Simulation summary

We ran r²SCAN on V40Si10C21 (space group Amm2) (ISPIN = 1) and found that its ρ is 5.54 g/cc, its cohesive energy is 6.09 eV atom⁻¹ and its density of states at the Fermi energy is 0.544 per eV per atom. We ran r²SCAN on half-Heusler HoNiBi (remark: 4f moments left out) and found that its magnetic moment is 0.00 μB per atom. We ran r²SCAN on Ca5Si2N6 (space group C2/m) and found that its volume per atom is 14.1 Å³/atom. When it is measured, the volume is 14.34 Å³/atom (293 K, diffraction). We ran r²SCAN on the (211) surface plane of NaLiW4O12 (space group Amm2) and found that its surface energy is 0.92 J/m2. When the (10-10) surface plane of δ-Ni2Al3 (space group P-3m1) (ISPIN = 1) is calculated with r²SCAN, the surface energy is 1.98 J/m2. We ran r²SCAN on the (20-21) surface of SrPd3Zn2 (space group P6/mmm) and found that its workfunction is 3.59 eV. When the (01-13) surface plane of Sr5Ta4O15 (space group P-3m1) is calculated with r2SCAN+rVV10, the surface energy is 1.25 J/m2. We ran r²SCAN on FeNi5Al2 (space group Pbam) and found that its K_0 is 194 GPa. When huntite-type YGa3(BO3)4 is calculated with DD-RSH-CAM with spin-orbit coupling, the computed excess of the smallest direct bandgap over the fundamental bandgap at the DD-RSH-CAM level is 0.23 eV. We ran r2SCAN+U+rVV10 on Cu5FeO8 (space group F-43m) and found that its magnetic moment is 0.21 μB per atom. When Ta4Nb8O28ClF3 (space group Cmmm) is calculated with HSE06, the computed band gap including spin-orbit coupling is 3.29 eV, the ρ is 6.22 g/cc and the decomposition energy ΔE_d (compound minus competing phases) is 66 meV/atom. We ran r²SCAN on CaMg2As2 (space group P-3m1) and found that its r2SCAN-calculated ε_inf is 7.67. We ran r2SCAN+U, at the ground state's structure on BaLaGaO4 (space group P212121) and found that its estimated energy separation from the Ce³⁺ 5d state to the conduction band minimum is 0.47 eV. We ran r²SCAN on Ca2Rh3 (space group Cmce) (remark: the magnetic order is undecided) and found that its magnetic moment is 0.05 μB per atom. We ran r²SCAN on orthorhombic CaTiO3 (space group Pnma) and found that its self-trapped hole level depth is 1.44 eV and its stabilisation energy of the self-trapped hole relative to the delocalised hole is 0.489 eV. When Mg6GeO8 (space group Fm-3m) is calculated with r²SCAN, the ΔE_f is -2.77 eV atom⁻¹.